formula  space group  case  measured  functional  remark  result
geikielite (MgTiO3)  -  -  -  BSE on r2SCAN  -  X-ray linear dichroism (XLD) at the oxygen K edge 1.22 Mb; Bethe-Salpeter exciton binding energy Eb of the first O 1s absorption peak 2.1 eV
ScNi2In  Fm-3m, No. 225  -  -  phonons alone in r2SCAN, at 300 K  -  electronic mean free path ℓ at T = 300 K from r²SCAN, with any spin–orbit coupling correction included 7.0 nm; resistivity due to electron-phonon scattering at 300 K 14.40 μΩ·cm
BiSc4Te3  I4/mmm, No. 139  -  -  r2SCAN  -  atomic volume 25.9 Å³ per atom
Sr2Au3As  Imm2  -  -  r2SCAN+rVV10, for the best-conducting or the mean polarisation  -  photon energy at which the interband ε2 reaches 1 for the best-conducting or the mean polarization 0.35 eV
HfW2O8  C2/c  -  -  r2SCAN  -  largest principal value of the r2SCAN BTE lattice thermal conductivity tensor at 300 K 2.70 W m⁻¹ K⁻¹
PtAg2  Immm  spin-orbit: if heavy  -  the Boltzmann equation for a metal (on r2SCAN's electron-phonon coupling, with PBEsol's spin-orbit correction)  -  resistivity due to phonon scattering at 300 K, calculated with the r2SCAN functional and any correction for spin-orbit interaction 4.08 μΩ·cm; minimum over directions of the phonon-limited resistivity ρ at 300 K (r2SCAN, with SOC correction if any) 3.23 μΩ·cm; resistivity along the most resistive direction divided by that along the least resistive (r²SCAN, any spin-orbit correction included) 1.65; electronic mean free path ℓ at T = 300 K from r²SCAN, with any spin–orbit coupling correction included 32.9 nm; Drude relaxation time at 300 K 36.5 fs; ρ(300 K) for 8 nm × 8 nm wire (r2SCAN, SOC-corrected where applicable) 8.8 μΩ·cm
SrZnMoF7  P2_1/c, No. 14  -  -  r2SCAN  the magnetic order is undecided  net spin moment 0.00 μB/atom
ilmenite-type ZnTiO3  -  -  -  derived from HSE06, and from the Bethe-Salpeter equation (on r2SCAN's bands, from G0W0's gap), with any spin-orbit correction  -  spin-orbit-corrected transition energy of the lowest dipole-allowed exciton 4.68 eV
Li2Ni3AlO6  C2, No. 5  -  -  r2SCAN+U  -  atomic volume 8.6 Å³ per atom
TlYTe2  R-3m, No. 166  -  -  r2SCAN+rVV10  -  largest principal value of the r2SCAN BTE lattice thermal conductivity tensor at 300 K 1.42 W m⁻¹ K⁻¹
BaRhBi  C2/m  -  -  PBEsol  -  ρ_calc 8.68 g/cc; formation energy with respect to competing phases 36 meV per atom; density of states at the Fermi energy 0.45 per eV per atom
Cu2InSn2  P4/nmm, No. 129  -  -  r2SCAN  -  atomic volume 20.9 Å³ per atom
TlBa5I4(110) surface  I4/m, No. 87  -  -  r2SCAN  -  WF 1.82 eV
Li5Ni2(PO4)3  P2_1/m, No. 11  -  -  r2SCAN+U  -  atomic volume 10.6 Å³ per atom
BaNbS3  P6_3/mmc, No. 194  -  -  r2SCAN  -  bulk modulus B0 53 GPa
Ta5Re3(104) surface  P4/mmm, No. 123  -  -  r2SCAN  -  WF 4.82 eV
Th6PdC4  Cmcm  -  -  r2SCAN  -  G 52 GPa; Young modulus 134 GPa
BaCa3La2Sb2O12  P1, No. 1  -  -  r2SCANh  -  E_form -2.91 eV per atom
Sn5SbTe4  I4/mmm, No. 139  -  -  r2SCAN+rVV10  -  second-highest principal plasma energy divided by the highest 1; flat-surface solar absorptance 29 %; T_vis (daylight, 200 nm thick film) 0.00 %; Q_LSP (−ε′/ε″) at 555 nm 0.73; reflectance at 555 nm 73 %; difference in %R between polarizations (λ = 555 nm) 1 points
SrNi3Ge2  P63/mmc  -  -  r2SCAN  -  ρ(300 K) for 8 nm × 8 nm wire (r2SCAN, SOC-corrected where applicable) 15.1 μΩ·cm; electron transport relaxation time τtr at 300 K (Drude model, r2SCAN, incl. any SOC correction) 16.4 fs; phonon contribution to the resistivity at 77 K from Ziman's formula with the r2SCAN functional and any spin-orbit coupling (SOC) correction 2.24 μΩ·cm; ħω_p (r²SCAN) 4.86 eV; (1/ρ)(dρ/dT) of the phonon-limited resistivity at 300 K in r2SCAN with any SOC correction 0.355 % per K; resistivity along the most resistive direction divided by that along the least resistive (r²SCAN, any spin-orbit correction included) 26.05
Si2TeSe  R-3m  (11-23) surface  -  r2SCAN  perhaps lowered by a distortion  E_surf 0.05 J/m²
MoCoB2(112) surface  Pnma, No. 62  no spin  -  PBEsol  -  WF 5.20 eV
Cu2CdSiSeS3(111) surface  Cm, No. 8  -  -  r2SCAN  -  E_surf 0.50 J/m²
KGaTe2  I-42d, No. 122  -  -  DD-r2SCANH with spin-orbit coupling  -  computed energy band gap 2.48 eV
LiMgGe  F-43m, No. 216  spin-orbit: if heavy  -  r2SCAN  -  Allen-Dynes logarithmic average frequency ωln (r2SCAN, any SOC correction included) 14.5 meV; clean-limit λL (r2SCAN, SOC-corrected where applicable) 45 nm; clean-limit coherence length (r2SCAN, with any SOC correction) 724 nm; λ⟨ω²⟩ (r2SCAN, with any SOC correction) 236 meV²
YPo  Fm-3m, No. 225  -  -  r2SCAN  -  E_form -1.12 eV per atom
PbSe2  Fd-3m  -  -  Boltzmann equation in r2SCAN  -  coherence fraction κC/(κP + κC) at 300 K from r2SCAN BTE calculations 17.29 %; mean fractional phonon linewidth at T = 300 K from r²SCAN Boltzmann transport calculations 4.93 %
Ba2NdAlO5  P21  -  -  the Bethe-Salpeter equation (on r2SCAN's bands)  -  BSE binding energy of the lowest singlet exciton 0.725 eV; ΔEST 68.2 meV; oscillator strength f of the lowest-energy bright exciton, maximized over light polarization 0.4 per nm³; total oscillator strength of the lowest bright exciton 0.14 per nm³; energy spacing from the lowest singlet exciton (S1) to the first nondark one 0.000 meV; first bright exciton energy above S1 145 meV
ZnGa2GeN4  Pmn2_1, No. 31  -  ZnGa2GeN4 (alloy, P63mc): band gap 3.02 eV  HSE06  -  computed minimum direct band gap 3.27 eV
NaSbTe2  R-3m, No. 166  -  -  HSE06+D3  -  E_form -0.51 eV per atom
AgInGeSe4  I-4  -  -  r2SCAN  -  atomic volume 26.7 Å³ per atom
Mn3AlC  Pm-3m  -  -  r2SCAN, at 300 K with vibrations  -  vibrationally corrected r²SCAN volume at 300 K 12.54 Å³ per atom